Formula & Symmetry & System & Method & Remark & Result & observed \\
\hline
ScBiSe (scandium bismuth selenide) & P4/nmm, No. 129 & neutral H interstitial defect, 24-site supercell & AM05 & - & density of states within about 0.4 eV of the Fermi level 0.520 states/eV per atom & - \\
InGa3N4 & P3m1 & Cd substituting for Ga (site 3 of 6), 1 in 18 & HSE06 & - & computed widest gap near the Fermi level 1.741 eV; computed gap between filled and empty levels 0.000 eV & InGa3N4 (alloy, P63mc): band gap = 2.55 eV (film, 105 nm, 295 K, optical transmission) \\
MgZn2SSe2 & I-4m2 & (100) surface, 4.0 Å film & LDA & - & computed smallest direct gap 2.475 eV & - \\
PdSe6Br2 & P-1, No. 2 & neutral vacancy on the Br sublattice, 27-site supercell & r2SCAN+D3(BJ) & - & mean outward shift of the defect site's first shell of neighbours 0.431 Å; largest shift of a host atom 0.688 Å & - \\
Yb-Au compound YbAu2 & I4/mmm, No. 139 & - & HSE06 & - & computed band gap 0.00 eV & - \\
KNaHg2Br6 (potassium sodium mercury bromide) & R-3, No. 148 & (11-20) face, 10.7 Å thick film & HSE12+SOC & - & electron affinity 3.76 eV & - \\
LaScPd2Ga2 & P-3m1 & (10-10) surface, 3.8 Å film & r2SCAN+SOC & doubtful & density of states within about 0.2 eV of the Fermi level 1.173 states/eV per atom & - \\
BeGePAs & Cc, No. 9 & Si atom occupying a P lattice site, on 1 of 8 sublattice sites & r²SCAN & - & computed widest gap near the Fermi level 0.579 eV; computed gap between filled and empty levels 0.000 eV & - \\
Dy-Cu-In compound DyCu4In & F-43m, No. 216 & Cd atom occupying an In lattice site, on 1 of 4 sublattice sites & r²SCAN & doubtful: the cells may be in different spin or electronic states, so their differences needn't come from the stated change & density of states within about 0.4 eV of the Fermi level 0.896 states/eV per atom; spin polarisation near the Fermi level -63.69 %; net spin moment of the cell 19.36 μB; largest spin moment on one atom 4.724 μB & - \\
SnSe (tin selenide) & P21/m, No. 11 & - & PBEsol & - & onset of strong absorption (10 per μm) 0.927 eV; reflectance at 589 nm 58.07 %; refractive index at 589 nm 4.506; extinction coefficient at 589 nm 3.560; refractive index at 193 nm 1.044; extinction coefficient at 193 nm 1.689 & SnSe (Pnma): refractive index = 3.595 (extrapolated to infinite wavelength) \\
Sc4Cu3Ag3 & Amm2 & - & HSE06 & - & density of states within about 0.4 eV of the Fermi level 0.480 states/eV per atom; energy of mixing from Sc2Ag3 and Sc2Cu3 in the I4/mmm structure 21.61 meV/atom & - \\
Sc-Zn-In compound Sc3Zn2In & P4/mmm, No. 123 & (101) face, 9.5 Å thick film & LDA (VWN) & doubtful: it includes the strain energy of another functional's geometry & surface energy 1.63 J/m2 & - \\